According to r2SCAN+rVV10, barium zincate (BaZnO2) [P3121] (-1% uniaxial deformation along [1-100]) has a mean atomic volume of 16.5 Å3/atom. Measurements on unstrained BaZnO2 (P3121) find a volume of 16.84 Å³/atom (diffraction). According to PET-OMat-S (machine-learned potential), Li2MgThTe4 [P2/m] has a mean atomic volume of 28.8 Å3/atom. At the PET-MAD-S 1.6 (machine-learned potential) level, ZnZr2Ti [P4/mmm] shows a mean atomic volume of 19.6 Å3/atom. At the rSCAN level, SrCuSn3 [I4mm] shows a mean atomic volume of 26.0 Å3/atom. According to DFT-r2SCAN, NaGeCl3 [R3c] has a mean atomic volume of 29.8 Å3/atom. According to MACE-MPA-0 (machine-learned potential), LiVSe3 [Cm] (remark: doubtful: it relaxed to a cell whose proportions differ from the given one's by over 8%) has a mean atomic volume of 26.6 Å3/atom. According to DFT (LDA), K2Na2PbO4 [C2/m] has a mean atomic volume of 16.2 Å3/atom. At the DFT-r2SCAN level, ordered CdSe0.75Te0.25 [R3m] shows a mean atomic volume of 30.4 Å3/atom. At the r2SCAN+D3(BJ)-ATM level, chalcopyrite lithium indium diselenide shows a mean atomic volume of 25.9 Å3/atom. According to SG4, KIrTe2 [P-3m1] has a mean atomic volume of 27.6 Å3/atom. According to BEEF-vdW, BaOs2O6 [P-31m] has a mean atomic volume of 15.7 Å3/atom. At the r2SCAN+rVV10 level, RuSF [P3m1] shows a mean atomic volume of 15.2 Å3/atom. At the PBEsol+D3(BJ) level, KHClI [Pm] shows a mean atomic volume of 32.4 Å3/atom. At the PBEsol+D3 level, beta-cristobalite-type germanium dioxide [I-42d] shows a mean atomic volume of 15.0 Å3/atom. In the lab, GeO2 (P42/mnm) shows a volume of 9.21 Å³/atom (diffraction). According to AM05, ThCr2Si2-type SrRh2As2 (+2.4% uniaxial deformation along [001]) has a mean atomic volume of 19.5 Å3/atom. At the DFT (LDA) level, Rh4NiIrAl6 [I4/mmm] shows a mean atomic volume of 12.8 Å3/atom.